Simulation summary

## Ga2Al2P3Sb [#8]
PBEsol+D3 results
formation energy: -0.36 eV/atom

## Hg2ZnSb2 [P3m1]
TM results
remark: doubtful: the cell isn't fully relaxed
volume: 24.9 Å³/atom

## Hf2AuNiCu2In2 [#115]
SevenNet-l3i5 (machine-learned potential) results
formation energy: -0.32 eV/atom

## Ca6Cd2N [#225]
PET-OMat-S (machine-learned potential) results
bulk modulus: 29 GPa

## Pb2AlTaO6 [P4/mmm]
LDA results
volume: 11.8 Å³/atom

## Rb2UO4 [#139]
PBEsol results
hole mass (harmonic mean over directions): 2.656 m_e

## FeCo3Al2 [P4/mmm], -0.5% uniaxial strain along [001]
WC results
density of states within about 0.2 eV of the Fermi level: 0.385 states/eV per atom
largest spin moment on one atom: 2.774 μB
magnetocrystalline anisotropy (positive for an easy axis): 0.029 meV/atom
magnetocrystalline anisotropy per volume (positive for an easy axis): 0.405 MJ/m³
orbital moment of the most magnetic element: 0.065 μB
energy relative to the unstrained cell: 0.211 meV/atom

## VCu [#123]
optPBE-vdW results
formation energy: 0.13 eV/atom

## B1 GaP
HSE06 results
volume: 16.7 Å³/atom
expt.: GaP (F-43m): volume = 20.24 Å³/atom (diffraction)

## HfSnSeTe3 [#6]
r2SCAN+rVV10 results
volume: 31.2 Å³/atom

## Bi2S2Se [#166]
PET-OMAD-S+D3(BJ) (machine-learned potential) results
shear modulus (Hill average): 23.27 GPa
Young's modulus (Hill average): 59.72 GPa
elastic constant C11: 85.87 GPa
elastic constant C12: 29.13 GPa
elastic constant C13: 33.66 GPa
elastic constant C33: 56.04 GPa

## YFeIrSi2 [#119], +2% (001) biaxial strain
HISS+SOC results
density of states within about 0.2 eV of the Fermi level: 0.258 states/eV per atom
energy relative to the unstrained cell: 13.79 meV/atom
mean in-plane stress, positive in tension: 6.999 GPa

## Ag3PS4 [#121], -2% (001) biaxial strain
PBEsol results
energy relative to the unstrained cell: 2.849 meV/atom
mean in-plane stress, positive in tension: -1.079 GPa

## tetragonal CaTiO3, uniaxially strained by +1.5% along [110]
r2SCAN+D3(BJ) results
remark: doubtful
mean electron effective mass: 0.82 m_e

## rhodplumsite (Rh3Pb2S2)
optB88-vdW results
density of states within about 0.2 eV of the Fermi level: 0.519 states/eV per atom

## Ga5AlP2As4 [#25]
SCAN results
calculated smallest direct gap: 1.436 eV

## UAsTe [#129]
PBEsol+SOC results
net magnetic moment: 0.60 μB/atom
expt.: UAsTe (I4/mmm): saturation moment per atom = 0.43 μB (magnetization)

## NiHgC6N6 [#225]
HSE06 results
calculated smallest direct gap: 4.779 eV
hole mass (harmonic mean over directions): 1.085 m_e
shear modulus (Hill average): 6.59 GPa
Young's modulus (Hill average): 18.89 GPa
elastic constant C11: 62.05 GPa
elastic constant C12: 38.89 GPa

## CS14 [#166], under 3 GPa pressure
r2SCAN+D4 results
calculated band gap: 2.53 eV

## Y2CoCu [#123]
LDA (VWN) results
remark: not the ground state
density of states within about 0.2 eV of the Fermi level: 0.834 states/eV per atom
mean Fermi velocity: 3.859 10⁵ m/s
spin polarisation near the Fermi level: -11.92 %
largest spin moment on one atom: 0.614 μB

## Sr2Cu2MgO2Se2 [#139], under 4 GPa pressure
PET-OMat-S (machine-learned potential) results
volume: 16.2 Å³/atom

## YScGa2N4 [#160]
SevenNet-l3i5 (machine-learned potential) results
volume: 11.5 Å³/atom

## YOs2 [Fd-3m]
PET-OMat-S (machine-learned potential) results
shear modulus (Hill average): 27.69 GPa
Young's modulus (Hill average): 79.50 GPa
elastic constant C11: 223.4 GPa
elastic constant C12: 195.8 GPa
elastic constant C44: 44.05 GPa
Poisson's ratio (Hill average): 0.435

## Sn2NiF6 [#147], ferromagnetic
r2SCAN+rVV10 results
mean electron effective mass: 2.08 m_e

## Sr2MnO3 [#15], +1% (001) biaxial strain
r2SCAN results
remark: not the ground state
net magnetic moment: 0.83 μB/atom

## IrSnTe4 [#10]
LDA results
bulk modulus: 67 GPa

## Ca2Zn6SiGe [#38]
PET-OMat-S (machine-learned potential) results
remark: without LO-TO splitting
highest zone-center phonon frequency: 317 cm-1

## CrPd6In [#123], +1.5% strain along [100], no Poisson relaxation
GAM results
density of states within about 0.4 eV of the Fermi level: 0.906 states/eV per atom
largest spin moment on one atom: 3.319 μB

## Rh2Cu4Al9 [#164]
r2SCAN results
calculated band gap: 0.00 eV

## La6SbBi5 [#12], uniaxially strained by -1.5% along [100]
MACE-MPA-0 (machine-learned potential) results
energy relative to the unstrained cell: 1.673 meV/atom
uniaxial stress, positive in tension: -0.947 GPa

## Al4GeSb2Se [#121]
PET-MAD-S 1.6 (machine-learned potential) results
shear modulus (Hill average): 30.89 GPa
Young's modulus (Hill average): 78.13 GPa
elastic constant C11: 81.38 GPa
elastic constant C12: 42.59 GPa
elastic constant C13: 40.68 GPa
elastic constant C33: 87.59 GPa

## SnSe [#221]
r2SCAN results
remark: doubtful
mean Fermi velocity: 6.783 10⁵ m/s